SnVGe₂ [Pmc2₁]
functional: HSE06
calculated band gap: 0.00 eV

TaMoSi2 [Pmm2]
functional: r2SCAN+rVV10
remark: without LO-TO splitting
highest Γ-point phonon frequency: 422 cm-1

HfNb₂CN₂ [Immm]
functional: PET-OMat-S (machine-learned potential)
bulk elastic modulus: 264 GPa

BaSrLa₂Au₄Sn₄ [C2/m]
functional: HSE06
volume per atom: 28.3 A^3/atom

Y2Se3 [R-3c]
functional: HSE06
elastic stiffness coefficient c13: 47.31 GPa
elastic stiffness coefficient c33: 87.43 GPa
elastic stiffness coefficient c44: 28.37 GPa
Voigt-Reuss-Hill Poisson ratio ν_VRH: 0.336
polycrystalline longitudinal sound velocity: 4.442 km/s
transverse sound velocity v_t of the polycrystalline aggregate: 2.210 km/s

Ni7Al [I4/mmm], -1.5% biaxial strain in the (100) plane
functional: r2SCAN
remark: without LO-TO splitting
highest Γ-point phonon frequency: 352 cm-1

Sr₄TeSe₃ [R3̄m]
functional: r2SCAN
reciprocal of the direction-averaged inverse hole effective mass: 0.576 mₑ

TaNb₂N₅ [Cmc2₁]
functional: AM05
remark: doubtful: it includes the strain energy of another functional's geometry
alloy formation enthalpy from the Cmcm parent compounds Ta₃N₅ and Nb₃N₅: 1.564 meV/atom

BaMgPF [P4/nmm]
functional: r2SCAN
calculated lowest direct bandgap: 2.137 eV

MgIrCu₂ [P4/mmm]
functional: PET-OMat-S (machine-learned potential)
Voigt–Reuss–Hill shear modulus: 58.53 GPa
Hill Young's modulus E_H: 154.2 GPa
elastic stiffness coefficient c11: 177.7 GPa
elastic stiffness coefficient c12: 118.5 GPa
elastic stiffness coefficient c13: 123.1 GPa
elastic stiffness coefficient c33: 179.7 GPa

C2BiO3 [C2/m]
functional: HSE06+D3
average distance between Bi and its 5 nearest neighbours: 2.285 Å

Ti₃ReAu₂ [P4/mmm]
functional: HSE06
DOS near E_F (about ±0.2 eV): 0.444 states/eV per atom
DOS spin polarization near E_F: 3.90 %
Voigt–Reuss–Hill shear modulus: 71.02 GPa
Hill Young's modulus E_H: 184.8 GPa
elastic stiffness coefficient c11: 274.2 GPa
elastic stiffness coefficient c12: 130.3 GPa

SrAg₃Al₂ [P6/mmm]
functional: r2SCAN
volume per atom: 20.7 A^3/atom

hexagonal Pd₂Ge, +2% equibiaxial strain in (0001)
functional: HISS
volume per atom: 14.8 A^3/atom

AlB2-type NbB₂ [P6/mmm]
functional: RPA@r2SCAN
heat of formation: -0.74 eV per atom
measured: formation enthalpy = -181 kJ/mol, or -0.625 eV/atom (298 K, direct synthesis calorimetry)

Ag₂IrNiCu₂Al₂ [P4̄m2]
functional: PET-OMat-S (machine-learned potential)
softest optical mode frequency at q = 0 (negative if unstable): 73.47 cm-1

half-Heusler ScPtSb, -2% equibiaxial strain in (110)
functional: PET-MAD-S 1.6 (machine-learned potential)
volume per atom: 20.9 A^3/atom

La₂AgAu [Amm2]
functional: PET-MAD-S 1.6 (machine-learned potential)
bulk elastic modulus: 56 GPa

TaSi₂ [Cmcm], in the unit cell of HfSi₂
functional: PBEsol
remark: without LO-TO splitting
highest Γ-point phonon frequency: 381 cm-1

3R-WS₂, ε_[112̄0] = +1%, uniaxial
functional: r2SCAN+rVV10
calculated band gap: 1.16 eV
measured: unstrained WS2 (3R, R3m): optical gap = 2.07 eV

AgCuAl₆ [Cmmm]
functional: HSE06
calculated band gap: 0.00 eV

HgZn3STe3 [P3m1]
functional: HSE12
calculated band gap: 0.80 eV

Mg₄TaNbN₆ [Cm], +1.6% equibiaxial strain in (100)
functional: r2SCAN
d_max from Mg to its first coordination shell: 2.163 Å
strain perpendicular to the (100) plane: -1.408 %

CuGaSe₂ [P4̄m2]
functional: PET-OMAD-S (machine-learned potential)
elastic stiffness coefficient c44: 39.71 GPa
Voigt-Reuss-Hill Poisson ratio ν_VRH: 0.322
polycrystalline longitudinal sound velocity: 4.287 km/s
transverse sound velocity v_t of the polycrystalline aggregate: 2.199 km/s
Debye temperature from elastic constants: 263.7 K
measured: CuGaSe2 (chalcopyrite, I-42d): Debye temperature = 280 K

CrRh [Pmma]
functional: r2SCAN+rVV10
volume per atom: 12.5 A^3/atom

Ba2Zr2AsP [Imma]
functional: PBEsol
heat of formation: -0.93 eV per atom

Au₂In [I4/mmm]
functional: MACE-MPA-0 (machine-learned potential)
elastic stiffness coefficient c44: 16.27 GPa
Voigt-Reuss-Hill Poisson ratio ν_VRH: 0.417
polycrystalline longitudinal sound velocity: 2.832 km/s
transverse sound velocity v_t of the polycrystalline aggregate: 1.066 km/s
Debye temperature from elastic constants: 132.7 K

HgZn₄STe₄ [I4̄]
functional: PBE0-1/3
softest optical mode frequency at q = 0 (negative if unstable): 47.96 cm-1

MgIn2Se3S [P1]
functional: LDA
electron effective mass: 0.14 mₑ

Pb₂HgSnSe₄ [R3̄m]
functional: PET-OMat-S (machine-learned potential)
volume per atom: 28.0 A^3/atom

ScAgCd₂ [Fm3̄m], -0.8% equibiaxial strain in (111)
functional: SevenNet-l3i5 (machine-learned potential)
energy relative to the unstrained structure: 0.911 meV/atom
mean in-plane normal stress in the tension-positive convention: -0.905 GPa

La₆InAgZn₄ [I4/mmm]
functional: r2SCAN
remark: without LO-TO splitting
highest Γ-point phonon frequency: 131 cm-1